Compound  Space group  Case  Theory  Remark  Result  measured
HgInBr4  P-1  on the lattice of HgGaBr4  DD-r2SCANH  -  theoretical minimum direct energy gap 4.136 eV  -
Mo4GaC2P  P-6m2  -  GGA-PBEsol  -  average volume per atom 12.8 Å^3/atom  -
Si5Ge3Sn2  Cm  -1.5% uniaxial strain along [001]  GGA-PBEsol  -  average volume per atom 23.1 Å^3/atom  -
NaNdO2  R-3m  at 6 GPa  optPBE-vdW  -  total magnetic moment per atom 0.75 μB/atom  -
Sr2LuSbO6  C2/m  -  MACE-MPA-0 (machine-learned potential)  -  isotropic shear modulus μ (Hill approximation) 75.77 GPa; Young's modulus (Voigt–Reuss–Hill average) 192.0 GPa; Voigt-Reuss-Hill Poisson ratio ν_VRH 0.267; polycrystalline longitudinal sound velocity 5.953 km s⁻¹; aggregate shear-wave velocity VS 3.358 km s⁻¹; Debye temperature derived from elastic moduli 461.0 K  -
tetragonal perovskite SrZrO3  -  -  GGA-PBEsol  -  average volume per atom 13.7 Å^3/atom  SrZrO3 (Pnma): volume 13.79 Å³/atom (diffraction)
SiBi4Te7  P-3m1  +1.5% biaxial strain in the (0001) plane, other dimensions held  rev-vdW-DF2  -  theoretical Eg 0.37 eV  -
CaHgGe  Pnma  -  LDA (VWN)  doubtful: it includes the strain energy of another functional's geometry  total-energy difference E − E_P63/mmc -23.15 meV atom⁻¹  -
Ba2GeS3  C2/c  on the lattice of Sr2GeS3  GGA-PBEsol  -  strong-absorption edge at α = 10 × 10⁴ cm⁻¹ 2.117 eV; reflectivity at 589 nm 32.60 %; index of refraction at 589 nm 3.601; extinction coefficient k at 589 nm 0.449; index of refraction at 193 nm 1.891; extinction coefficient k at 193 nm 1.480  -
Ti3MoRu2  P4/mmm  -  HSE  -  theoretical Eg 0.00 eV  -
In6TaVO8  Pmm2  +0.8% biaxial strain in the (001) plane  HSE  -  theoretical Eg 1.95 eV  -
Ti2Ir3Ni2Al3  P4mm  -  MN15-L  -  near-Fermi-level density of states (DOS, window half-width ≈ 0.2 eV) 0.634 states/eV per atom  -
GeSe2  P-3m1  -  rev-vdW-DF2  -  ΔHf -0.13 eV/atom  GeSe2 (phase not stated): formation enthalpy -90 kJ/mol (298 K)
Fe3PtNi2  Cmmm  +1.2% shear strain between [001] and [100]  EAM (force field)  -  strain-induced change in total energy 0.467 meV atom⁻¹; shearing stress (τ) 1.084 GPa  -
HfTiSSe3  Pm  -  HSE  -  theoretical Eg 0.53 eV  -
Cu3Au-type TiPt3  -  -  DFT-LDA  doubtful  near-Fermi-level density of states (DOS, window half-width ≈ 0.2 eV) 0.511 states/eV per atom; avg. Fermi velocity vF 2.367 10⁵ m/s  -
α-SnSe  Pnma  -  GAM  -  strong-absorption edge at α = 10 × 10⁴ cm⁻¹ 1.467 eV; reflectivity at 589 nm 49.75 %; index of refraction at 589 nm 4.761; extinction coefficient k at 589 nm 2.170; index of refraction at 193 nm 0.875; extinction coefficient k at 193 nm 2.024  refractive index 3.9 (orthorhombic distorted rock salt, 300 K)
Li9NTe3  Pm-3m  -  GGA-PBEsol  -  Voigt-Reuss-Hill Poisson ratio ν_VRH 0.199; polycrystalline longitudinal sound velocity 4.609 km s⁻¹; aggregate shear-wave velocity VS 2.826 km s⁻¹; Debye temperature derived from elastic moduli 362.0 K  -
Al2CuAgO4  P-6m2  -  DFT-LDA  -  theoretical Eg 1.15 eV  -
Rb2TeBr2Cl2I2  C2/m  -4.5% uniaxial strain along [010], other dimensions held  HSE  -  theoretical Eg 2.37 eV  -
Ca2OF2  P-3m1  -  DFT-LDA  -  single-crystal elastic constant C33 136.3 GPa; single-crystal elastic constant C44 67.94 GPa; Voigt-Reuss-Hill Poisson ratio ν_VRH 0.301; polycrystalline longitudinal sound velocity 7.027 km s⁻¹; aggregate shear-wave velocity VS 3.750 km s⁻¹; Debye temperature derived from elastic moduli 533.3 K  -
TaCu3Al  Cmcm  -  r²SCAN  -  average volume per atom 13.4 Å^3/atom  -
C6H22Br4N2Sn  P-1  at 2 GPa  r2SCAN+D3(BJ)  -  average volume per atom 10.2 Å^3/atom  -
Ba4AsTe2Br  I4/mmm  -  HSE  -  mass density 4.801 g/cm3; average nearest-neighbor distance 3.345 angstrom; unit-cell parameter a 6.870 angstrom; unit cell dimension c 14.06 angstrom; mean bond length between the As site and its 6 nearest neighbours 3.351 angstrom  -
MnPt4Cu3  Pmmm  -  GGA-PBEsol  -  incompressibility 220 GPa  -
HfSe3  Cmcm  -1% biaxial strain in the (010) plane  HSE06+D3  -  unit-cell parameter a 5.311 angstrom; b 19.41 angstrom; unit cell dimension c 3.674 angstrom; mass density 7.286 g/cm3; average nearest-neighbor distance 2.519 angstrom; minimum first-shell distance around Hf 2.692 angstrom  -
TaVB4  Pmma  -  HSE12s  -  average volume per atom 8.4 Å^3/atom  -
Sc3PtGaAl2SnGe  Ima2  -  DFT-LDA  -  near-Fermi-level density of states (DOS, window half-width ≈ 0.4 eV) 0.495 states/eV per atom  -
Lu2S3  Pnma  -  GGA-PBEsol  -  harmonic mean of the directional hole effective masses 0.527 m_0  -
HfGe3O8  P-1  P-1 order with 46% unlike pairs  optB86b-vdW  doubtful: it includes the strain energy of another functional's geometry  E − E(P2 ordering) -0.677 meV atom⁻¹  -
Ta8Co  I4/mmm  -  r2SCAN+rVV10  -  average volume per atom 16.9 Å^3/atom  -
Li4SiGeS6  P1  -  HSE  doubtful: it includes the strain energy of another functional's geometry  ΔHf -1.07 eV/atom  -